formula; space group; experimental value; method; average volume per atom [A^3/atom]
tetragonal Rb2KFeF5; P-421m; -; r²SCAN+U; 18.2
monoclinic MgCd2WO6; C2/m; -; HSEsol; 11.2
monoclinic cobalt pyroarsenate; Cm; Co2As2O7 (P-1): volume = 11.81 Å³/atom (295 K, diffraction); r²SCAN+U; 11.9
hexagonal Li2IrP; P63/mmc; -; r²SCAN; 14.1